## rhombohedral Ti2ZnMgO6 in No. 146
GGA-PBE results
energy of formation: -2.69 eV per atom

## trigonal ZnCoTe2 in No. 164, +0.75% [11-20] uniaxial strain
GGA-PBEsol results
density of states within about 0.2 eV of the Fermi level: 0.694 states/eV per atom
mean Fermi velocity: 4.395 10⁵ m/s
energy relative to the unstrained cell: 0.170 meV/atom
uniaxial stress, positive in tension: 0.553 GPa

## B2 MgLi in No. 221
r²SCAN results
remark: without LO-TO splitting
top optical phonon: 334 cm⁻¹

## L12 PtFe3
GGA-PBEsol results
volume: 12.3 Å³ per atom
observed: volume 12.97 Å³/atom (diffraction)

## orthorhombic SnGe9 in No. 44
PET-MAD-S 1.6 (machine-learned potential) results
energy of formation: 0.02 eV per atom

## Pb6SeTe5 in C2/m, +2.4% biaxial strain in the (100) plane, other dimensions held
GGA-PBE results
remark: doubtful
hole mass (harmonic mean over directions): 0.148 m_e

## Sc3V3Tl2C2 in P-4m2, +0.5% biaxial strain in the (110) plane
GGA-PBE results
volume: 16.3 Å³ per atom

## LuNi2B2C in I4/mmm, at 6 GPa
GGA-PBE results
volume: 10.3 Å³ per atom

## hexagonal Co3ErB2 in No. 191
GGA-PBEsol results
density of states within about 0.2 eV of the Fermi level: 1.530 states/eV per atom
spin polarisation near the Fermi level: -64.81 %
largest spin moment on one atom: 2.630 μB

## Mo2SSe3, two-dimensional (2D) nanosheet
Stillinger-Weber (force field) results
remark: without LO-TO splitting
top optical phonon: 468 cm⁻¹

## Bi2Te3 in R-3m, -1.2% biaxial strain in the (0001) plane
GFN1-xTB (tight binding) results
remark: without LO-TO splitting
top optical phonon: 179 cm⁻¹
observed: unstrained Bi2Te3 (R-3m): highest zone-centre phonon 134 cm⁻¹ (single crystal, 298 K, A1g Raman mode, bulk, Raman spectroscopy)

## tetragonal Ag2K2SeTe in No. 99
GGA-PBEsol results
volume: 27.2 Å³ per atom

## gamma-triphosphorus pentanitride
GGA-PBEsol results
volume: 9.3 Å³ per atom
observed: volume 9.25 Å³/atom (diffraction)

## BaSrZr2O6 in Amm2
GGA-PBEsol results
volume: 14.4 Å³ per atom

## FeB-type lanthanum monosilicide in No. 62, at 2 GPa
GGA-PBEsol results
lattice constant a: 8.286 Å
lattice constant b: 3.925 Å
lattice constant c: 5.937 Å
density: 5.745 g/cm³
mean distance to the nearest neighbour: 2.778 Å
shortest distance from La to its first shell of neighbours: 3.087 Å
observed: LaSi (Pnma): a = 8.392, b = 3.999, c = 6.062 Å (X-ray diffraction, on the paper's own axes); LaSi (orthorhombic, Pnma) at ambient pressure: density 5.386 g/cm³ (X-ray density)

## rhombohedral zinc silicon nitride in No. 166
GGA-PBE results
elastic constant C13: 87.13 GPa
elastic constant C33: 465.4 GPa
elastic constant C44: 52.88 GPa
Poisson's ratio (Hill average): 0.291
longitudinal speed of sound in a polycrystal: 8.134 km/s
transverse speed of sound in a polycrystal: 4.415 km/s

## BaNCSCl in P21/m, +3% uniaxial strain along [010]
GGA-PBE results
energy relative to the unstrained cell: 1.701 meV/atom
uniaxial stress, positive in tension: 0.779 GPa

## trigonal Al3P2As in No. 156
GFN1-xTB (tight binding) results
volume: 21.5 Å³ per atom

## cubic TlAu2Y in No. 225
PET-OMat-S (machine-learned potential) results
volume: 22.4 Å³ per atom

## rhombohedral indium monotelluride in No. 160
PBE+D3(BJ) results
shear modulus (Hill average): 13.55 GPa
Young's modulus (Hill average): 34.14 GPa
elastic constant C11: 51.66 GPa
elastic constant C12: 16.45 GPa
elastic constant C13: 12.66 GPa

## Cd3SeTe2 in C222
r²SCAN results
lattice constant a: 4.527 Å
lattice constant b: 7.612 Å
lattice constant c: 10.27 Å
density: 6.303 g/cm³
mean distance to the nearest neighbour: 2.787 Å

## CGeSi4 in P3m1
RPBE results
energy of formation: 0.36 eV per atom

## cubic GaScLa2O6 in No. 225
LAK results
mean electron mass: 0.65 electron masses

## MoPtSeTe3, two-dimensional (2D) nanosheet
r²SCAN+rVV10 results
theoretical band gap: 0.00 eV